DFT results

1. AlKO₂ [P6₃/mmc, hexagonal]: SCAN+rVV10 mean atomic volume 11.0 Å³ per atom [expt.: AlKO2 (Pbca): volume 14.35 Å³/atom (diffraction)]
2. ordered LiCl₀.₅Br₀.₅ [P-4m2, tetragonal], at a pressure of 0.5 GPa: r2SCAN+D3(BJ) static ε_r 4.3
3. GeSiC2 [P-4m2], +2.4% biaxial strain in the (001) plane: PBE0 calculated direct band gap 3.380 eV
4. ZrGeO4 [I41/a]: DD-r2SCANH calculated band gap E_g 6.70 eV
5. BBr₃ [P6₃/m, hexagonal], at a pressure of 4 GPa: rVV10 lowest zone-center optical phonon frequency (negative if imaginary) 52.61 cm⁻¹
6. AuGaSSe [I2₁2₁2₁, orthorhombic]: WC (remark: without LO-TO splitting) highest-frequency Γ mode without LO–TO splitting 337 cm⁻¹
7. KMg₄Sb₃ [P4/mmm, tetragonal]: DFT (PBEsol) ΔE_f -0.46 eV/atom
8. Mg₂O₄Zr [Pbam, orthorhombic]: vdW-DF-cx electron effective mass 1.19 m0
9. ordered Ge₀.₂₅Si₀.₇₅ [Cc, monoclinic], +3% uniaxial deformation along [100], cell otherwise fixed: Tersoff (force field) energy relative to the unstrained structure 7.681 meV per atom, uniaxial stress (+ tensile, − compressive) 4.255 GPa
10. GeSc₃Te₂ [P-3m1, trigonal]: AM05 mean atomic volume 23.2 Å³ per atom
11. BaO₆Ta₂ [P-31m, trigonal], biaxial ε_∥ = -1.5%, (11-20) plane: DFT (PBEsol) energy relative to the unstrained structure 2.792 meV per atom, ⟨σ_∥⟩ (tension positive) -1.936 GPa
12. ordered Sr₀.₅Ba₀.₅TiN₂ [P4mm, tetragonal]: DSH calculated direct band gap 2.268 eV